DFT results

When Ca2TiSiO6 (P4/mmm) is calculated with PBEsol, the single-crystal elastic constant C33 is 385.0 GPa, the single-crystal elastic constant C44 is 135.3 GPa, the Poisson's ratio (Voigt–Reuss–Hill average) is 0.232, the polycrystalline P-wave velocity is 9.649 km/s, the speed of sound (shear waves, polycrystal) is 5.699 km/s and the θD from the mean sound velocity is 864.0 K.
When Sn3SiO8 (R-3) is calculated with LDA, the single-crystal elastic constant C33 is 488.2 GPa, the single-crystal elastic constant C44 is 106.7 GPa, the Poisson's ratio (Voigt–Reuss–Hill average) is 0.286, the polycrystalline P-wave velocity is 7.649 km/s, the speed of sound (shear waves, polycrystal) is 4.189 km/s and the θD from the mean sound velocity is 649.9 K.
When In3P2As (P3m1) is calculated with PBEsol, the single-crystal elastic constant C33 is 116.1 GPa, the single-crystal elastic constant C44 is 26.12 GPa, the Poisson's ratio (Voigt–Reuss–Hill average) is 0.293, the Vickers hardness predicted by an empirical model is 4.517 GPa, the polycrystalline P-wave velocity is 4.533 km/s and the speed of sound (shear waves, polycrystal) is 2.452 km/s.
When ReSSe (P-3m1) is calculated with PBE+D3(BJ), the single-crystal elastic constant C33 is 73.96 GPa, the single-crystal elastic constant C44 is 18.36 GPa and the Poisson's ratio (Voigt–Reuss–Hill average) is 0.266.
When In2GaP3 (P3m1) is calculated with r2SCAN, the single-crystal elastic constant C33 is 147.5 GPa, the single-crystal elastic constant C44 is 34.56 GPa, the Poisson's ratio (Voigt–Reuss–Hill average) is 0.272, the Vickers hardness predicted by an empirical model is 5.909 GPa, the polycrystalline P-wave velocity is 5.244 km/s and the speed of sound (shear waves, polycrystal) is 2.936 km/s.
When HfSi5N8 (I-4) is calculated with GFN1-xTB (tight binding), the single-crystal elastic constant C33 is 246.5 GPa and the single-crystal elastic constant C44 is 80.96 GPa.
When hexagonal diamond Si is calculated with r2SCAN, the single-crystal elastic constant C33 is 226.3 GPa, the single-crystal elastic constant C44 is 53.36 GPa, the Poisson's ratio (Voigt–Reuss–Hill average) is 0.218, the Vickers hardness predicted by an empirical model is 10.17 GPa, the polycrystalline P-wave velocity is 8.985 km/s and the speed of sound (shear waves, polycrystal) is 5.395 km/s. Experimentally, Si (Fd-3m) has a Poisson's ratio of 0.28 (298 K), a Vickers hardness of 11.7 GPa (175 g load), a longitudinal speed of sound of 9 km/s (anisotropic) and a transverse speed of sound of 5.5 km/s.
When HfSnS4 (P-3m1) is calculated with optB88-vdW, the single-crystal elastic constant C33 is 36.95 GPa and the single-crystal elastic constant C44 is 10.27 GPa.
We ran PBEsol on MgZn2-type CaLi2 (on the lattice of CaMg2) and found that its single-crystal elastic constant C33 is 30.11 GPa, its single-crystal elastic constant C44 is 6.81 GPa, its Poisson's ratio (Voigt–Reuss–Hill average) is 0.273, its polycrystalline P-wave velocity is 4.915 km/s, its speed of sound (shear waves, polycrystal) is 2.748 km/s and its θD from the mean sound velocity is 301.3 K.
We ran PBEsol on ScAlN2 (P4/mmm) and found that its single-crystal elastic constant C33 is 405.0 GPa and its single-crystal elastic constant C44 is 201.4 GPa.
We ran r2SCAN on GeSiO4 (I-4) and found that its single-crystal elastic constant C33 is 70.70 GPa, its single-crystal elastic constant C44 is 22.78 GPa, its Poisson's ratio (Voigt–Reuss–Hill average) is 0.158, its polycrystalline P-wave velocity is 4.538 km/s, its speed of sound (shear waves, polycrystal) is 2.893 km/s and its θD from the mean sound velocity is 381.7 K.
When tetra-auricupride (AuCu) is calculated with PBE, the single-crystal elastic constant C33 is 154.9 GPa, the single-crystal elastic constant C44 is 54.63 GPa, the isotropically averaged Drude plasma energy is 8.057 eV, the in-plane Drude plasma frequency is 8.011 eV, the c-axis Drude plasma frequency is 8.148 eV and the ρ × λ (directional average) is 8.600 10⁻¹⁶ Ω m².
When B1 HfN is calculated with r2SCAN, the single-crystal elastic constant C33 is 629.7 GPa, the single-crystal elastic constant C44 is 128.9 GPa, the Poisson's ratio (Voigt–Reuss–Hill average) is 0.257, the polycrystalline P-wave velocity is 6.091 km/s, the speed of sound (shear waves, polycrystal) is 3.483 km/s and the θD from the mean sound velocity is 510.7 K. As measured, it has a C44 of 150 GPa (295 K, neutron scattering), a Poisson's ratio of 0.25 (cubic) and a Debye temperature of 421 K (calorimetric).
When wurtzite AlSb is calculated with RPBE, the single-crystal elastic constant C33 is 104.0 GPa and the single-crystal elastic constant C44 is 24.77 GPa.
We ran PBE+D3(BJ) on InGaS2 (R3m) (on the lattice of InGaSe2) and found that its single-crystal elastic constant C33 is 6.29 GPa and its single-crystal elastic constant C44 is 5.57 GPa.
When LaSc2S4Br (P4/mmm) is calculated with r2SCAN, the single-crystal elastic constant C33 is 78.08 GPa, the single-crystal elastic constant C44 is 7.69 GPa, the Poisson's ratio (Voigt–Reuss–Hill average) is 0.366, the polycrystalline P-wave velocity is 5.081 km/s, the speed of sound (shear waves, polycrystal) is 2.339 km/s and the θD from the mean sound velocity is 253.8 K.
We ran PBE on tetragonal WO3 (P4/nmm) and found that its single-crystal elastic constant C33 is 153.7 GPa, its single-crystal elastic constant C44 is 58.07 GPa, its Poisson's ratio (Voigt–Reuss–Hill average) is 0.249, its polycrystalline P-wave velocity is 6.348 km/s, its speed of sound (shear waves, polycrystal) is 3.668 km/s and its θD from the mean sound velocity is 501.8 K. In experiments on WO3 (phase not stated), the Debye temperature is 380 K (1 to 55 K, calorimetric, heat capacity).
When ZnPbO2 (P4mm) is calculated with rev-vdW-DF2, the single-crystal elastic constant C33 is 21.26 GPa and the single-crystal elastic constant C44 is 8.53 GPa.
We ran PBEsol on W2MoN3 (P-6m2) and found that its single-crystal elastic constant C33 is 726.2 GPa and its single-crystal elastic constant C44 is 109.7 GPa.
When Li2SnF6 (P-31m) is calculated with r2SCAN, the single-crystal elastic constant C33 is 127.4 GPa, the single-crystal elastic constant C44 is 51.61 GPa, the Poisson's ratio (Voigt–Reuss–Hill average) is 0.237, the polycrystalline P-wave velocity is 5.349 km/s, the speed of sound (shear waves, polycrystal) is 3.142 km/s and the θD from the mean sound velocity is 471.5 K.
When Pb3Si2C (I-4m2) is calculated with LDA, the single-crystal elastic constant C33 is 85.97 GPa, the single-crystal elastic constant C44 is 35.23 GPa, the Poisson's ratio (Voigt–Reuss–Hill average) is 0.309, the polycrystalline P-wave velocity is 3.550 km/s, the speed of sound (shear waves, polycrystal) is 1.867 km/s and the θD from the mean sound velocity is 212.6 K.
We ran PBE+D3 on AgBiF4 (R-3m) and found that its single-crystal elastic constant C33 is 80.74 GPa, its single-crystal elastic constant C44 is 20.36 GPa, its Poisson's ratio (Voigt–Reuss–Hill average) is 0.337, its polycrystalline P-wave velocity is 3.852 km/s, its speed of sound (shear waves, polycrystal) is 1.908 km/s and its θD from the mean sound velocity is 251.8 K.
We ran PBE on Cd2ZnS3 (I-4m2) and found that its single-crystal elastic constant C33 is 77.46 GPa, its single-crystal elastic constant C44 is 29.49 GPa, its Poisson's ratio (Voigt–Reuss–Hill average) is 0.339, its polycrystalline P-wave velocity is 4.400 km/s, its speed of sound (shear waves, polycrystal) is 2.170 km/s and its θD from the mean sound velocity is 251.4 K.
When Bi2Te3 (R-3m) (at 4.5 GPa) is calculated with PBE+D3(BJ), the single-crystal elastic constant C33 is 92.69 GPa and the single-crystal elastic constant C44 is 62.29 GPa. Measurements on Bi2Te3 (R-3m) at ambient pressure find a C33 of 47.68 GPa (single crystal, 300 K) and a C44 of 25 GPa (Brillouin scattering near the c axis).